Simulation summary

* tetragonal As1 La1 Ru2 Si1 in I4mm: HISS calculated Eg 0.00 eV
* cubic Ge1 Mg6 O8 in Fm-3m: DFT (PBEsol) compression modulus 145 GPa
* tetragonal Au1 Cu1 Pt1 Ti1 in I-4m2: DFT (r2SCAN) calculated Eg 0.00 eV
* orthorhombic Ge1 Ir1 Pd1 Si1 in Cmmm: DFT (r2SCAN) ρ 11.23 g/cc, ⟨dNN⟩ 2.557 Å, cell parameter a 5.918 Å, cell length b 13.89 Å, cell parameter along the c axis 2.875 Å, average nearest-neighbor distance at the 13-coordinate Pd site 2.797 Å
* Ga5AlP5As in P3m1: hybrid DFT (HSE06) calculated lowest direct band-gap energy E_dir 2.046 eV
* tetragonal Cu4 Ir1 Ni1 in P4/mmm: hybrid DFT (HSE06) softest optical mode frequency at q = 0 (negative if unstable) 73.15 cm⁻¹
* LaYGe2 in Amm2: optPBE-vdW DOS within ~0.2 eV of EF 0.716 states/eV per atom, mean carrier speed at the Fermi energy 3.322 10⁵ m/s
* kagome iron germanide: WC DOS within ~0.2 eV of EF 0.850 states/eV per atom, degree of spin polarisation around EF -34.93 %, maximum local spin moment 1.522 μ_B; vs experiment: ordered moment = 1.7 μB (hexagonal, for Fe, neutron diffraction)
* CaAlAsO in P63mc: DFT (PBEsol) ε(0) 12.7
* tetragonal silicon dioxide in I4_1/amd, on the lattice of GeO2: DFT (r2SCAN) (remark: without LO-TO splitting) highest optical phonon frequency at Γ 762 cm⁻¹; vs experiment: unstrained SiO2 (rutile (stishovite), P42/mnm): highest zone-centre phonon = 967 cm⁻¹ (Raman scattering)
* trigonal Pt2 Se6 Ti1 in P-3m1: HSE06+D3(BJ) calculated Eg 0.00 eV
* tetragonal Al1 Mn1 Sn1 in P4_2/mmc: SevenNet-l3i5 (machine-learned potential) (remark: without LO-TO splitting) highest optical phonon frequency at Γ 284 cm⁻¹
* monoclinic Cd1 Cu2 Se1 Si1 Te3 in Cm, -2% uniaxial strain along [100]: GW (G0W0 from HSE06) calculated lowest direct band-gap energy E_dir 1.289 eV
* monoclinic Ag1 K1 O4 Zn3 in Cm: DFT (r2SCAN) V/N 13.5 Å3/atom
* trigonal Cs1 Ir1 Se2 in P-3m1, on the lattice of CsIrS2: DFT (PBEsol) (remark: without LO-TO splitting) highest optical phonon frequency at Γ 250 cm⁻¹
* monoclinic ordered InP0.5As0.5 in P2_1/m: GFN1-xTB (tight binding) compression modulus 26 GPa
* rhombohedral Ag1 Cs3 K2 Sb2 in R-3m, -3% biaxial strain in the (0001) plane: DFT (r2SCAN) strain energy 10.03 meV atom⁻¹, ⟨σ∥⟩ (tension positive) -1.357 GPa
* HfRuIrSi2 in I-4m2: MACE-MPA-0 (machine-learned potential) compression modulus 231 GPa
* R-niobium(V) oxide in C2/m, -3% uniaxial strain along [001]: PET-OMat-S (machine-learned potential) (remark: without LO-TO splitting) highest optical phonon frequency at Γ 782 cm⁻¹; vs experiment: unstrained Nb2O5 (N, C2/m): highest zone-centre phonon = 995 cm⁻¹ (298 K)
* rhombohedral Be1 Mg1 Te4 Zn2 in R3m: MACE-MPA-0 (machine-learned potential) softest optical mode frequency at q = 0 (negative if unstable) 33.59 cm⁻¹
* Pb2O3 in P21/c: DFT (PBEsol) (remark: without LO-TO splitting) highest optical phonon frequency at Γ 546 cm⁻¹
* rhombohedral Ge4 Ni2 Pt1 in R-3m: DFT-LDA DOS within ~0.2 eV of EF 0.333 states/eV per atom
* TaNiGe in Pnma: DFT-LDA DOS within ~0.4 eV of EF 0.525 states/eV per atom
* Ti2WIn in P4/mmm, +2% uniaxial strain along [110]: HSE03+SOC calculated Eg 0.00 eV